Formula & Space group & Functional & Remark & Result & measured \\
\hline
hexagonal Au$_{3}$Co$_{2}$Hf$_{3}$ & P-62m & PET-OMat-S (machine-learned potential) & - & elastic constant C44 56.13 GPa; Poisson's ratio (Hill average) 0.328; longitudinal speed of sound in a polycrystal 3.888 km/s; transverse speed of sound in a polycrystal 1.967 km/s; elastic Debye temperature 255.1 K & - \\
tetragonal AsGaIn$_{2}$Sb$_{2}$ & I-4m2 & MACE-MPA-0 (machine-learned potential) & - & elastic constant C44 30.08 GPa; Poisson's ratio (Hill average) 0.302; Vickers hardness (empirical estimate) 3.164 GPa; longitudinal speed of sound in a polycrystal 3.714 km/s; transverse speed of sound in a polycrystal 1.976 km/s; elastic Debye temperature 207.4 K & - \\
hexagonal Hf$_{6}$NiSe$_{2}$ & P-62m & PET-OMat-S (machine-learned potential) & - & elastic constant C44 76.63 GPa; Poisson's ratio (Hill average) 0.277; longitudinal speed of sound in a polycrystal 4.028 km/s; transverse speed of sound in a polycrystal 2.237 km/s; elastic Debye temperature 278.0 K & - \\
BaCoNiP2 & I-4m2 & MACE-MPA-0 (machine-learned potential) & - & elastic constant C44 45.32 GPa; Poisson's ratio (Hill average) 0.287; longitudinal speed of sound in a polycrystal 4.971 km/s; transverse speed of sound in a polycrystal 2.718 km/s; elastic Debye temperature 341.6 K & - \\
tetragonal MnSeSn$_{4}$Te$_{4}$ & I4 & MACE-MPA-0 (machine-learned potential) & - & elastic constant C44 9.90 GPa; highest zone-centre vibration of the computed cell 153.8 cm⁻¹; energy of mixing from MnSn4Te5 and MnSn4Se5 in the I4 structure -2.640 meV/atom; Poisson's ratio (Hill average) 0.297; longitudinal speed of sound in a polycrystal 3.172 km/s; transverse speed of sound in a polycrystal 1.704 km/s & - \\
tetragonal MoW$_{6}$ & I4/mmm & SevenNet-l3i5 (machine-learned potential) & - & elastic constant C44 79.29 GPa; Poisson's ratio (Hill average) 0.376; longitudinal speed of sound in a polycrystal 4.927 km/s; transverse speed of sound in a polycrystal 2.197 km/s; elastic Debye temperature 291.9 K & - \\
Ba3Sc4O9 & R-3m & MACE-MPA-0+D3(BJ) (machine-learned potential) & - & elastic constant C44 45.21 GPa; Poisson's ratio (Hill average) 0.273; longitudinal speed of sound in a polycrystal 6.397 km/s; transverse speed of sound in a polycrystal 3.574 km/s; elastic Debye temperature 485.5 K & - \\
RbMgCrBr6 & P312 & GGA-PBEsol & - & elastic constant C44 5.90 GPa; largest spin moment on one atom 2.862 μB; Poisson's ratio (Hill average) 0.303; longitudinal speed of sound in a polycrystal 2.660 km/s; transverse speed of sound in a polycrystal 1.414 km/s; elastic Debye temperature 147.1 K & - \\
tetragonal Ge$_{2}$MnNiY & I-4m2 & SevenNet-0 (machine-learned potential) & - & elastic constant C44 31.14 GPa; Poisson's ratio (Hill average) 0.367; longitudinal speed of sound in a polycrystal 4.677 km/s; transverse speed of sound in a polycrystal 2.141 km/s; elastic Debye temperature 281.8 K & - \\
tetragonal Co$_{4}$Cr & I4/m & SevenNet-0 (machine-learned potential) & - & elastic constant C44 81.41 GPa; Poisson's ratio (Hill average) 0.342; longitudinal speed of sound in a polycrystal 4.777 km/s; transverse speed of sound in a polycrystal 2.344 km/s; elastic Debye temperature 357.3 K & - \\
tetragonal IrNbSr & P4/nmm & PET-OMat-S (machine-learned potential) & - & elastic constant C44 21.69 GPa; Poisson's ratio (Hill average) 0.296; longitudinal speed of sound in a polycrystal 3.345 km/s; transverse speed of sound in a polycrystal 1.801 km/s; elastic Debye temperature 202.1 K & - \\
macedonite (lead titanium oxide) & - & GGA-PBEsol & - & elastic constant C44 57.20 GPa; Poisson's ratio (Hill average) 0.258; longitudinal speed of sound in a polycrystal 4.247 km/s; transverse speed of sound in a polycrystal 2.426 km/s; elastic Debye temperature 345.0 K & C44 65.1 GPa (Brillouin scattering), Poisson's ratio 0.2 (tetragonal perovskite), Debye temperature 337 K (polycrystal, calorimetric, specific heat) \\
hexagonal HfN$_{4}$Nb$_{2}$W & P-6m2 & PET-OMat-S (machine-learned potential) & - & elastic constant C44 162.8 GPa; Poisson's ratio (Hill average) 0.285; longitudinal speed of sound in a polycrystal 6.817 km/s; transverse speed of sound in a polycrystal 3.738 km/s; elastic Debye temperature 559.5 K & - \\
VMo & Pm-3m & GGA-PBEsol & - & elastic constant C44 53.95 GPa; Poisson's ratio (Hill average) 0.358; longitudinal speed of sound in a polycrystal 6.299 km/s; transverse speed of sound in a polycrystal 2.964 km/s; elastic Debye temperature 412.1 K & - \\
hexagonal Co$_{4}$Fe & P-6m2 & SevenNet-0 (machine-learned potential) & - & elastic constant C44 40.72 GPa; Poisson's ratio (Hill average) 0.341 & - \\
trigonal BaBiCl$_{6}$Li & P312 & GGA-PBEsol & - & elastic constant C44 12.82 GPa; Poisson's ratio (Hill average) 0.344; longitudinal speed of sound in a polycrystal 3.149 km/s; transverse speed of sound in a polycrystal 1.535 km/s; elastic Debye temperature 166.9 K & - \\
tetragonal Al$_{2}$AuTi & P4/mmm & EAM (force field) & doubtful: it relaxed to a cell whose proportions differ from the given one's by over 8% & elastic constant C44 22.74 GPa; Poisson's ratio (Hill average) 0.381 & - \\
Sc4Rh5In & P4/mmm & PET-OMAD-S+D3(BJ) (machine-learned potential) & - & elastic constant C44 73.27 GPa; Poisson's ratio (Hill average) 0.335; longitudinal speed of sound in a polycrystal 5.234 km/s; transverse speed of sound in a polycrystal 2.609 km/s; elastic Debye temperature 349.5 K & - \\
Cs2MgBr4 & I4/mmm & PET-MAD-S 1.6 (machine-learned potential) & - & elastic constant C44 3.77 GPa; Poisson's ratio (Hill average) 0.304; longitudinal speed of sound in a polycrystal 2.618 km/s; transverse speed of sound in a polycrystal 1.389 km/s; elastic Debye temperature 138.8 K & - \\
Cs4CaF5 & I4/m & SevenNet-l3i5 (machine-learned potential) & - & elastic constant C44 9.09 GPa; Poisson's ratio (Hill average) 0.319; longitudinal speed of sound in a polycrystal 2.475 km/s; transverse speed of sound in a polycrystal 1.277 km/s; elastic Debye temperature 137.5 K & - \\
tetragonal Co$_{3}$Cr & I4/mmm & MEAM (force field) & - & elastic constant C44 69.04 GPa; Poisson's ratio (Hill average) 0.352; longitudinal speed of sound in a polycrystal 5.714 km/s; transverse speed of sound in a polycrystal 2.730 km/s; elastic Debye temperature 409.4 K & - \\
Ti2SnN & R3m & PET-MAD-S 1.6 (machine-learned potential) & - & elastic constant C44 87.29 GPa; Poisson's ratio (Hill average) 0.248; longitudinal speed of sound in a polycrystal 6.057 km/s; transverse speed of sound in a polycrystal 3.505 km/s; elastic Debye temperature 476.6 K & - \\
Ba2TiSnO6 & P4/mmm & HSE & - & elastic constant C44 117.7 GPa; Poisson's ratio (Hill average) 0.244; longitudinal speed of sound in a polycrystal 6.955 km/s; transverse speed of sound in a polycrystal 4.045 km/s; elastic Debye temperature 564.2 K & - \\
rhombohedral AsB$_{5}$P$_{2}$Sb$_{2}$ & R3m & MACE-MPA-0 (machine-learned potential) & - & elastic constant C44 51.11 GPa; Poisson's ratio (Hill average) 0.317; Vickers hardness (empirical estimate) 8.781 GPa; longitudinal speed of sound in a polycrystal 6.682 km/s; transverse speed of sound in a polycrystal 3.457 km/s; elastic Debye temperature 469.0 K & - \\
Y6RuGa2 & P-62m & SevenNet-l3i5 (machine-learned potential) & - & elastic constant C44 16.64 GPa; Poisson's ratio (Hill average) 0.402; longitudinal speed of sound in a polycrystal 3.859 km/s; transverse speed of sound in a polycrystal 1.562 km/s; elastic Debye temperature 177.7 K & - \\
hexagonal Fe$_{6}$Ge$_{2}$Si & P-62m & SevenNet-0 (machine-learned potential) & - & elastic constant C44 53.77 GPa; Poisson's ratio (Hill average) 0.362; longitudinal speed of sound in a polycrystal 5.109 km/s; transverse speed of sound in a polycrystal 2.375 km/s; elastic Debye temperature 344.2 K & - \\
tetragonal Si$_{2}$Ta$_{2}$Zr & P4/mbm & MACE-MPA-0 (machine-learned potential) & - & elastic constant C44 140.1 GPa; Poisson's ratio (Hill average) 0.225; longitudinal speed of sound in a polycrystal 5.477 km/s; transverse speed of sound in a polycrystal 3.264 km/s; elastic Debye temperature 423.4 K & - \\
tetragonal Cu$_{8}$Ni$_{4}$Sr & I4/mmm & PET-OMat-S (machine-learned potential) & - & elastic constant C44 37.39 GPa; Poisson's ratio (Hill average) 0.329 & - \\
tetragonal CuPd$_{3}$Pt$_{2}$ & P4/mmm & PET-MAD-S 1.6 (machine-learned potential) & - & elastic constant C44 63.51 GPa; Poisson's ratio (Hill average) 0.370; longitudinal speed of sound in a polycrystal 4.171 km/s; transverse speed of sound in a polycrystal 1.896 km/s; elastic Debye temperature 260.9 K & - \\
hexagonal CScSnZr & P6$_{3}$mc & PET-OMat-S (machine-learned potential) & - & elastic constant C44 64.83 GPa; Poisson's ratio (Hill average) 0.234; longitudinal speed of sound in a polycrystal 5.647 km/s; transverse speed of sound in a polycrystal 3.329 km/s; elastic Debye temperature 417.6 K & - \\
MgZn3In4As4Se4 & R3m & PET-OMat-S (machine-learned potential) & - & elastic constant C44 20.32 GPa; highest zone-centre vibration of the computed cell 277.5 cm⁻¹; energy of mixing from ZnInAsSe and MgInAsSe in the R3m structure 1.535 meV/atom; Poisson's ratio (Hill average) 0.294; longitudinal speed of sound in a polycrystal 4.017 km/s; transverse speed of sound in a polycrystal 2.171 km/s & - \\
tetragonal KLiTe & P4/nmm & GGA-PBEsol & - & elastic constant C44 10.59 GPa; Poisson's ratio (Hill average) 0.251; longitudinal speed of sound in a polycrystal 3.382 km/s; transverse speed of sound in a polycrystal 1.949 km/s; elastic Debye temperature 209.6 K & - \\